CSi₇ in Cm
functional: HSE
volume per atom: 17.2 Å^3/atom

InGaB₂N₄ in R3m
functional: LDA
volume per atom: 9.2 Å^3/atom

MgGeO₃ in P2₁/m
functional: SevenNet-0+D3(BJ) (machine-learned potential)
volume per atom: 12.1 Å^3/atom
measured: MgGeO3 (C2/c): volume 10.88 Å³/atom (293 K, diffraction)

Ru₂GeO in R3m
functional: LDA
volume per atom: 12.6 Å^3/atom

Sr₂Pt₂InSi in P4mm
functional: GGA-PBEsol
volume per atom: 24.4 Å^3/atom

Al₅N₂As₃ in I-4m2
functional: r2SCAN+D3(BJ)-ATM
volume per atom: 16.6 Å^3/atom

CsK₂OI in P4/mmm
functional: TM
volume per atom: 33.3 Å^3/atom

CrAu₄ in C2/m, +4.5% (001) biaxial strain
functional: SevenNet-l3i5 (machine-learned potential)
volume per atom: 17.9 Å^3/atom

Zr₅Hg in P4/mmm
functional: HISS
volume per atom: 23.1 Å^3/atom

MoPd₃ in P6₃/mmc
functional: GGA-PBEsol
volume per atom: 14.6 Å^3/atom

Ag₂CdGeS₂Se₂ in Fmm2
functional: PET-OMAD-S (machine-learned potential)
volume per atom: 23.9 Å^3/atom

In₅N₂PSbAs in Cm
functional: r²SCAN
volume per atom: 22.9 Å^3/atom

LaAgTe₂ in P-42₁m
functional: GGA-PBEsol
volume per atom: 31.6 Å^3/atom

Si₅Ge₃ in P-43m
functional: PET-OMat-S (machine-learned potential)
volume per atom: 21.5 Å^3/atom

ZrTiNi in P4/nmm
functional: GGA-PBEsol
volume per atom: 16.0 Å^3/atom

Ge₂BiInTe₅ in Cm
functional: LDA
volume per atom: 29.0 Å^3/atom